First-principles data

Calculations on GaAlN2 (space group P3m1) (+2% uniaxial strain along [0001]) with PBEsol (remark: without LO-TO splitting) yield a top zone-centre optical mode of 679 1/cm.
Calculations on Pt2Al3 (space group P-3m1) (-2.4% biaxial strain in the (0001) plane) with MEAM (force field) (remark: without LO-TO splitting) yield a top zone-centre optical mode of 430 1/cm.
With MACE-MPA-0 (machine-learned potential), we obtain for InScO3 (space group C2/m) (remark: without LO-TO splitting) a top zone-centre optical mode of 617 1/cm.
Calculations on rhombohedral Al2PAs (space group R3m) with PBE+D3(BJ) (remark: without LO-TO splitting) yield a top zone-centre optical mode of 426 1/cm.
Calculations on Ca3CdO4 (space group Cmmm) (-1% uniaxial strain along [100]) with PET-OMAD-S (machine-learned potential) (remark: without LO-TO splitting) yield a top zone-centre optical mode of 460 1/cm.
With LDA, we obtain for orthorhombic InAlAsSb (space group Pmm2) (remark: without LO-TO splitting) a top zone-centre optical mode of 332 1/cm.
Calculations on CrFeCu4Ge2 (space group R-3m) with PET-OMat-S (machine-learned potential) (remark: without LO-TO splitting) yield a top zone-centre optical mode of 220 1/cm.
With PET-OMat-S (machine-learned potential), we obtain for orthorhombic Nb3Mo3RhAl (space group Pmm2) (remark: without LO-TO splitting) a top zone-centre optical mode of 329 1/cm.
Calculations on tetragonal K2TaNbO6 (space group P4/mmm) (-1.2% uniaxial strain along [001]) with PBE (remark: without LO-TO splitting) yield a top zone-centre optical mode of 833 1/cm.
Calculations on cubic PbFCl (space group F-43m) with PBE (remark: without LO-TO splitting) yield a top zone-centre optical mode of 190 1/cm.
With PBE, we obtain for orthorhombic Mg3ZnSe4 (space group Cmmm) (remark: doubtful; without LO-TO splitting) a top zone-centre optical mode of 475 1/cm.
With PBEsol, we obtain for TiIrO4 (space group Cmmm) (+2% uniaxial strain along [001]) (remark: without LO-TO splitting) a top zone-centre optical mode of 765 1/cm.
Calculations on tetragonal Cu2NI (space group I-4m2) with PET-MAD-S 1.6 (machine-learned potential) (remark: without LO-TO splitting) yield a top zone-centre optical mode of 716 1/cm.
With GFN1-xTB (tight binding), we obtain for orthorhombic Al3PAs2 (space group Imm2) (remark: without LO-TO splitting) a top zone-centre optical mode of 404 1/cm.
With MACE-MPA-0 (machine-learned potential), we obtain for monoclinic CoPtSi2 (space group P2_1) (remark: without LO-TO splitting) a top zone-centre optical mode of 341 1/cm.
Calculations on tetragonal BaPtSi3 (space group I4mm) with PET-MAD-S 1.6 (machine-learned potential) (remark: without LO-TO splitting) yield a top zone-centre optical mode of 340 1/cm.
Calculations on Fe2Co2PdNi (space group Cm) with PET-OMat-S (machine-learned potential) (remark: without LO-TO splitting) yield a top zone-centre optical mode of 264 1/cm.
With PBE+D3(BJ), we obtain for W4Se7Te (space group P3m1) (remark: without LO-TO splitting) a top zone-centre optical mode of 303 1/cm.
Calculations on tetragonal scandium tantalate (space group P-4m2) with PBE (remark: without LO-TO splitting) yield a top zone-centre optical mode of 663 1/cm.
Calculations on a sheet of CuBr with GFN1-xTB (tight binding) (remark: without LO-TO splitting) yield a top zone-centre optical mode of 186 1/cm.
With PBE, we obtain for α-Ti (space group P63/mmc) (+0.5% biaxial strain in the (0001) plane) (remark: without LO-TO splitting) a top zone-centre optical mode of 184 1/cm.
In experiments on RbI (Fm-3m), the highest zone-centre phonon is 76 cm⁻¹ (film, far-infrared transmission). Calculations on CsCl-type rubidium iodide (space group Pm-3m) (+2% biaxial strain in the (001) plane, other dimensions held) with PBEsol (remark: without LO-TO splitting) yield a top zone-centre optical mode of 55 1/cm.
With PET-MAD-S 1.6 (machine-learned potential), we obtain for H2HfMoO6 (space group R-3) (remark: without LO-TO splitting) a top zone-centre optical mode of 1310 1/cm.
Experiment gives unstrained K2SiF6 (cubic, Fm-3m) a highest zone-centre phonon of 722 cm⁻¹ (powder, infrared and INS). With r²SCAN, we obtain for cubic potassium fluorosilicate (space group Fm-3m) (-1.5% uniaxial strain along [111]) (remark: without LO-TO splitting) a top zone-centre optical mode of 734 1/cm.
Calculations on ScAlN2 (space group P4/mmm) (-1% uniaxial strain along [100]) with PET-OMat-S (machine-learned potential) (remark: without LO-TO splitting) yield a top zone-centre optical mode of 627 1/cm.
Calculations on KGaHg2 (space group F-43m) (on the lattice of KIn2Ga) with PET-MAD-S 1.6 (machine-learned potential) (remark: without LO-TO splitting) yield a top zone-centre optical mode of 155 1/cm.
With PBE+D3(BJ), we obtain for tetragonal bismuth chloride oxide (at 6 GPa) (remark: without LO-TO splitting) a top zone-centre optical mode of 483 1/cm.
Calculations on a 2D sheet of tantalum(IV) sulfide (+1% biaxial strain in its plane) with PBEsol (remark: without LO-TO splitting) yield a top zone-centre optical mode of 390 1/cm.
Calculations on hcp Y (space group P63/mmc) with PBEsol (remark: without LO-TO splitting) yield a top zone-centre optical mode of 153 1/cm.
Calculations on trigonal Pb3CGe2 (space group P3m1) with PBEsol (remark: without LO-TO splitting) yield a top zone-centre optical mode of 446 1/cm.
When GaSe (P-6m2) is measured, the highest zone-centre phonon is 307.8 cm⁻¹ (ε, single crystal, 298 K, A1', highest Raman-active mode, Raman scattering). With PBE+D3(BJ), we obtain for hexagonal gallium(II) selenide (space group P-6m2) (remark: without LO-TO splitting) a top zone-centre optical mode of 303 1/cm.
As measured, unstrained Ge (4-layer polytype, P63/mmc) has a highest zone-centre phonon of 299 cm⁻¹ (powder, Raman). Calculations on hexagonal-diamond Ge (space group P63/mmc) (+3.6% shear strain between [11-20] and [0001]) with PET-MAD-S 1.6 (machine-learned potential) (remark: without LO-TO splitting) yield a top zone-centre optical mode of 290 1/cm.